Computed values

According to DD-PBE0, MgIn₂GeN₄ [I-42m, tetragonal] has a theoretical band gap of 1.83 eV. According to r2SCAN+rVV10, ZrSe2 [R-3m] has a theoretical band gap of 0.55 eV. When ZrSe2 (P-3m1) is measured, the band gap is 1.12 eV (single crystal, optical absorption). According to HISS, ordered InP₀.₅As₀.₅ [P3m1, trigonal] has a theoretical band gap of 1.29 eV. According to r2SCAN+rVV10, InNbO4 [I41/a] (on the lattice of BiNbO4) has a theoretical band gap of 2.58 eV. According to SCAN, SrCaAg4S4 [C2/m] has a theoretical band gap of 1.14 eV. At the mBJ level, rhombohedral PbZrO₃ [R3c, rhombohedral] shows a theoretical band gap of 4.06 eV. According to HSE06 hybrid DFT, InTi₂Mo [P4/mmm, tetragonal] has a theoretical band gap of 0.00 eV. According to PBEsol+SOC, FeSb₂ [I4/mcm, tetragonal] has a theoretical band gap of 0.00 eV. Experimentally, FeSb2 (Pnnm) has a band gap of 0.05 eV. According to HISS, SnTe [R-3m] has a theoretical band gap of 0.00 eV. Experimentally, SnTe (NaCl type, Fm-3m) has a band gap of 0.18 eV (at L). According to DFT-LDA, LiTlHfF₆ [P312, trigonal] has a theoretical band gap of 5.31 eV. According to HSE06 hybrid DFT, KLi₂SbSe₄ [I-42m, tetragonal] has a theoretical band gap of 2.26 eV. At the DFT-LDA level, YRh₃Al₂ [P6/mmm, hexagonal] (keeping the YCu₃Al₂ lattice) shows a theoretical band gap of 0.00 eV.